Formula	Symmetry	Case	Theory	Remark	Result	experimental value
r-BN	R3m	+0.75% biaxial strain in the (0001) plane	PBEsol on HSE06 bands + SOC	-	cross-plane electron mobility (normal to the strained plane, 300 K) 172.5 cm2/V·s; Tr(μh)/3 at T = 300 K 137.6 cm2/V·s; mean μp within the strained plane at T = 300 K 192.5 cm2/V·s; out-of-plane hole mobility at 300 K (normal to the strain plane) 27.77 cm2/V·s	BN (cubic, F-43m): hole mobility = 500 cm²/(V s) (5e+18 carriers per cm³, Hall mobility, p-type); unstrained BN (F-43m): electron mobility = 825 cm²/(V s) (295 K, Hall mobility, Hall effect)
CuPt-ordered Ga2PAs	R3m	+1% biaxial strain in the (0001) plane	PBEsol on HSE06 bands + SOC	doubtful	cross-plane electron mobility (normal to the strained plane, 300 K) 998.6 cm2/V·s	GaP0.5As0.5 (alloy, F-43m): electron mobility = 250 cm²/(V s) (single crystal, film, 1.5e+17 carriers per cm³, 300 K, epitaxial, n-type, Se, Te or Sn doped)
B2 N1 P1	P3m1, #156	(11-20) biaxial strain, ε = +3%	PBEsol on HSE06 bands + SOC	doubtful	cross-plane electron mobility (normal to the strained plane, 300 K) 101.2 cm2/V·s	-
SnSi2	I41/amd	+0.8% biaxial strain in the (110) plane	PBEsol on HSE06 bands + SOC	-	cross-plane electron mobility (normal to the strained plane, 300 K) 2281 cm2/V·s; Tr(μh)/3 at T = 300 K 4953 cm2/V·s; mean μp within the strained plane at T = 300 K 4700 cm2/V·s; out-of-plane hole mobility at 300 K (normal to the strain plane) 5460 cm2/V·s	-
Al1 B1 N2	Pm, #6	-	PBEsol on HSE06 bands + SOC	doubtful	cross-plane electron mobility (normal to the strained plane, 300 K) 91.86 cm2/V·s	-